First-principles data

Formula & Symmetry & Case & Method & Remark & Calculated band gap [eV] & experiment \\
\hline
Mn4Al3Zn & I4/mmm & - & HSE06 & - & 0.00 & - \\
tetragonal Co$_4$ZrP$_2$ & P4$_2$/mnm, no. 136 & (001)-oriented surface, 7.0 Å thick layer & HSE06 & - & 0.00 & - \\
tetragonal GaPd$_2$BaSb & P4/nmm, no. 129 & (100)-oriented surface, 6.9 Å thick layer & v2-sregTM & - & 0.00 & - \\
trigonal AlSiO$_3$ & P$\bar{3}$1m, no. 162 & - & HSE06 & - & 6.82 & - \\
Pd4AuCu & P4/mmm & - & HSEsol & - & 0.00 & - \\
monoclinic lutetium pyrosilicate & P2$_1$/c, no. 14 & (010)-oriented surface, 15.9 Å thick layer & HSE06 & - & 5.74 & bulk Lu2Si2O7 (C2/m): optical gap = 7.15 eV (10 K, exciton peak in synchrotron VUV luminescence excitation) \\
ilmenite-type zinc metagermanate & - & (10$\bar{1}$1)-oriented surface, 12.4 Å thick layer & HSEsol & - & 3.54 & - \\
tetragonal CuPd$_2$V & P4/mmm, no. 123 & - & vdW-DF3-opt1 & - & 0.00 & - \\
SnPbSe2 & Pmc21 & - & rev-vdW-DF2 & - & 0.54 & - \\
orthorhombic Sn$_2$Ge$_3$SeTe$_4$ & Imm2, no. 44 & - & HSE12s & - & 0.19 & - \\
VSiSb & P4/nmm & (100) surface, 7.0 Å film & r2SCAN+rVV10 & - & 0.00 & - \\
BaGa3Al & - & (100) film, about 11 Å thick & HSE06 & - & 0.00 & - \\
monoclinic SnPd$_6$Mg$_5$ & P2/m, no. 10 & (001)-oriented surface, 6.6 Å thick layer & HSE06 & - & 0.00 & - \\
trigonal Zn$_3$HgS$_3$Te & P3m1, no. 156 & (11$\bar{2}$0)-oriented surface, 10.0 Å thick layer & HSE06 & - & 1.90 & - \\
BaAuSn3 & I4mm & - & HSE06 & - & 0.00 & - \\
V5Cr3 & P4/mmm & (110) surface, 4.1 Å film & HSE06 & - & 0.00 & - \\
lakargiite (calcium zirconate) & - & - & HSE06 & - & 5.68 & - \\
monoclinic Zn$_2$Si$_2$PSb$_3$ & C2, no. 5 & - & HSE06 & - & 1.31 & - \\
monoclinic Ti$_5$NbC$_6$ & C2/m, no. 12 & (010)-oriented surface, 13.8 Å thick layer & r2SCAN & - & 0.00 & - \\
cubic GaAgAuSc & F$\bar{4}$3m, no. 216 & (110)-oriented surface, 6.9 Å thick layer & HSE06 & - & 0.00 & - \\
hexagonal GaV$_4$GeC$_2$ & P$\bar{6}$m2, no. 187 & (11$\bar{2}$0)-oriented surface, 5.9 Å thick layer & HSE12 & - & 0.00 & - \\
monoclinic Ni$_2$Pd$_6$FeMn$_7$ & C2, no. 5 & - & PBEsol+DMFT & not the ground state & 0.00 & - \\
rhombohedral Al$_2$GaB$_2$As$_5$ & R3m, no. 160 & (11$\bar{2}$0)-oriented surface, 3.8 Å thick layer & r2SCAN & - & 1.40 & - \\
Sr2IrGe & Amm2 & (010) surface, 11.8 Å film & HSE06 & - & 0.00 & - \\
orthorhombic ScY$_3$Ge$_8$ & C222, no. 21 & - & HISS & - & 0.00 & - \\
tetragonal ZrOTe & P4/nmm, no. 129 & - & LDA & - & 0.52 & - \\
tetragonal Ti$_3$Hf$_2$CN$_4$ & I4mm, no. 107 & (110)-oriented surface, 8.7 Å thick layer & HSEsol & - & 0.00 & - \\
monoclinic Bi$_2$In$_2$Au$_3$ & C2/m, no. 12 & (110)-oriented surface, 4.1 Å thick layer & optB88-vdW & - & 0.00 & - \\
Sr3In4Ga2 & C2/m & (010) surface, 9.7 Å film & HSE06 & - & 0.00 & - \\
AuGa & Pnma & (110) surface, 9.3 Å film & LDA & - & 0.00 & bulk AuGa (B31, Pnma): band gap = 0 eV (a metal, no gap) \\
Zr4PtCu & P4/mmm & (110) surface, 4.6 Å film & r2SCAN & - & 0.00 & - \\
orthorhombic MgTeMoO$_6$ & P2$_1$2$_1$2, no. 18 & 2D sheet, 1 monolayer & HSE06 & - & 4.32 & - \\